Computed values

Formula, Symmetry, Theory, Remark, Result, experimental value
rock-salt silver(I) chloride, -, vdW-DF2, -, lattice parameter along the a axis 5.785 Å, a = 5.55 Å
dolomite calcium magnesium carbonate, "R3̄, no. 148", rVV10, -, lattice parameter along the a axis 4.846 Å; lattice parameter c 15.966 Å, "a = 4.807, c = 16.003 Å (dolomite, natural crystal, Mg site 1% Ca)"
LiBO₂ (lithium metaborate), "P2₁/c, no. 14", HSE06, -, lattice parameter along the a axis 5.663 Å; unit-cell parameter b 4.349 Å; lattice parameter c 6.618 Å; β 110.29 °, "a = 5.853, b = 4.346 Å (monoclinic, infinite BO2 chains, single crystal, P2_1/c setting, single-crystal XRD, on the paper's own axes)"
rock-salt lead(II) telluride, -, r2SCAN+rVV10, -, lattice parameter along the a axis 6.492 Å, "a = 6.462 Å (rocksalt, 300 K)"
HoAu₂, "I4/mmm, no. 139", r2SCAN+D4, -, lattice parameter along the a axis 3.686 Å; lattice parameter c 8.933 Å, "a = 3.676, c = 8.934 Å (CaC2 type)"
Sr₂Bi₂O₅, "Pnma, no. 62", r2SCANh, -, lattice parameter along the a axis 14.388 Å; unit-cell parameter b 6.171 Å; lattice parameter c 7.651 Å, "a = 14.307 Å (powder XRD, on the paper's own axes)"
Ta2NiS5, Cmcm, optB88-vdW, -, lattice parameter along the a axis 3.427 Å; unit-cell parameter b 12.217 Å; lattice parameter c 15.196 Å, "a = 3.415, b = 12.146, c = 15.097 Å (orthorhombic, earlier experimental structure determination, on the paper's own axes)"
SnF₄ (tin tetrafluoride), "I4/mmm, no. 139", PBE+D3, -, lattice parameter along the a axis 4.139 Å; lattice parameter c 8.168 Å, "a = 4.048, c = 7.93 Å (SnF4 type)"
Rb(H₂SeO₃)(HSeO₃), "P2₁2₁2₁, no. 19", revTPSS, -, lattice parameter along the a axis 6.055 Å; unit-cell parameter b 6.526 Å; lattice parameter c 18.144 Å, "a = 5.919, b = 6.252, c = 17.951 Å (diffraction, on the paper's own axes)"
K3Nb2AsSe11, Cc, MS2, -, lattice parameter along the a axis 14.981 Å; unit-cell parameter b 13.202 Å; lattice parameter c 9.973 Å; β 99.53 °, -
tetragonal CsAuBr3 perovskite, I4/mmm, r2SCAN+rVV10, -, lattice parameter along the a axis 7.677 Å; lattice parameter c 11.260 Å, "a = 7.787 Å (tetragonal distorted perovskite, single crystal, 298 K, single-crystal X-ray diffraction)"
K₂ReH₉ (potassium nonahydridorhenate(VII)), "P6̄2m, no. 189", HSE06, -, lattice parameter along the a axis 9.551 Å; lattice parameter c 5.579 Å, "a = 9.607, c = 5.508 Å (hexagonal)"
Ag₅IO₆ (silver orthoperiodate), "R3̄c, no. 167", vdW-DF-cx, -, lattice parameter along the a axis 5.841 Å; lattice parameter c 32.781 Å, "a = 5.937, c = 32.147 Å (diffraction)"
CsSbS2, P21/c, r2SCAN, -, lattice parameter along the a axis 7.840 Å; unit-cell parameter b 9.904 Å; lattice parameter c 7.125 Å, "a = 7.715, c = 7.059 Å (structure determination, on the paper's own axes)"
Sr(OH)2, Pnma, HSE06+D3, -, lattice parameter along the a axis 9.749 Å; unit-cell parameter b 3.868 Å; lattice parameter c 5.966 Å, -
Bi2Mo2O9, P21/c, r2SCAN0, -, lattice parameter along the a axis 11.847 Å; unit-cell parameter b 10.783 Å; lattice parameter c 16.809 Å; β 134.66 °, -
eulytite (bismuth orthosilicate), -, rev-vdW-DF2, -, lattice parameter along the a axis 10.331 Å, "a = 10.3 Å (eulytite, neutron diffraction)"
CsBiGeS₄, "P2₁/c, no. 14", PBE, -, lattice parameter along the a axis 6.747 Å; unit-cell parameter b 7.038 Å; lattice parameter c 19.660 Å; β 112.56 °, -
RhSn2, I4/mcm, revPBE, -, lattice parameter along the a axis 6.530 Å; lattice parameter c 5.791 Å, "a = 6.398, c = 5.643 Å (CuAl2 type, quenched from above 500 C)"
skutterudite CeFe₄P₁₂, -, r2SCANh, -, lattice parameter along the a axis 7.739 Å, "a = 7.792 Å (filled skutterudite, cubic, single crystal, 297 K, X-ray azimuthal scan of 002 reflection)"
Lu, P63/mmc, OFR2, -, lattice parameter along the a axis 3.467 Å; lattice parameter c 5.396 Å, "a = 3.5, c = 5.56 Å (hcp, 298 K)"
CrB-type NbB, Cmcm, LDA, -, lattice parameter along the a axis 3.259 Å; unit-cell parameter b 8.644 Å; lattice parameter c 3.132 Å, "a = 3.296, b = 8.722, c = 3.165 Å (polycrystal, 295 K, powder X-ray diffraction, on the paper's own axes)"
L12 LuPt3, Pm-3m, HSE06, -, lattice parameter along the a axis 4.058 Å, a = 4.027 Å (X-ray powder diffraction)
perovskite potassium nickel trifluoride, "Pm3̄m, no. 221", B3LYP, -, lattice parameter along the a axis 4.057 Å, a = 4.01 Å
α-sodium iridate, -, optB86b-vdW, -, lattice parameter along the a axis 5.491 Å; unit-cell parameter b 9.476 Å; lattice parameter c 5.566 Å; β 109.53 °, "a = 5.43, b = 9.4, c = 5.61 Å (single crystal, single-crystal XRD, on the paper's own axes)"
Na2SiO3, Cmc21, vdW-DF2, -, lattice parameter along the a axis 10.638 Å; unit-cell parameter b 6.142 Å; lattice parameter c 4.896 Å, "a = 10.43, b = 6.02, c = 4.81 Å (diffraction, on the paper's own axes)"
zircon-type scandium orthophosphate, -, r2SCAN+D4, -, lattice parameter along the a axis 6.567 Å; lattice parameter c 5.785 Å, "a = 6.574, c = 5.791 Å (zircon)"
LaSbS₂Br₂, "P2₁/c, no. 14", r2SCAN+rVV10, -, lattice parameter along the a axis 8.796 Å; unit-cell parameter b 9.226 Å; lattice parameter c 17.235 Å; β 104.43 °, -
NbN, Fm-3m, BEEF-vdW, -, lattice parameter along the a axis 4.429 Å, a = 4.382 Å (diffraction)
orthorhombic GeS, Pnma, PBEsol, -, lattice parameter along the a axis 10.289 Å; unit-cell parameter b 3.660 Å; lattice parameter c 4.167 Å, "a = 10.47, b = 3.64, c = 4.3 Å (295 K, on the paper's own axes)"
Pd2In3, P-3m1, HSE06+D3, -, lattice parameter along the a axis 4.484 Å; lattice parameter c 5.466 Å, "a = 4.537, c = 5.508 Å"
CdCl2, R-3m, revPBE, it relaxed far from the starting structure, lattice parameter along the a axis 3.966 Å; lattice parameter c 23.817 Å, a = 3.854 Å (CdCl2 type)